compound, space group, case, theory, theoretical electronic band gap [eV], lab value
palladium(II) selenite, "C2/m, #12", -, HISS, 3.60, "PdSeO3 (P21/m): optical gap 2.71 eV (nanostructure, 2 layers, UV-vis absorption)"
La3RuTe, C2/m, "(010) surface, 6.5 Å film", HSE, 0.00, -
ZrZn2Al5, "P-1, #2", -, HSE, 0.00, -
SrSiV2O8, P-3, "(10-10) surface, 13.8 Å film", HISS, 5.41, -
LiNbO3-type zinc metagermanate, "R3c, #161", -, WC, 1.70, -
Ti4IrCu, -, "(110) slab, ca. 8 Å thick, outermost copper exchanged for gold", vdW-DF, 0.00, -
Ir2CoPt, "R3m, #160", -, vdW-DF2, 0.00, -
Pd2AuCuSn4, "P-3m1, #164", "(10-10) surface plane, 10.7 Å thick film", GGA-PBEsol, 0.00, -
UO2Br, Cmcm, -, LDA+U+SOC, 1.48, -
K2NiO2, "I4/mmm, #139", "(110) surface plane, 5.5 Å thick film", HSE, 4.00, -
Ir2PdSi2, "P4/mbm, #127", -, HSE, 0.00, -
YAgSi, "Pnma, #62", "(100) surface plane, 14.1 Å thick film", WC, 0.00, -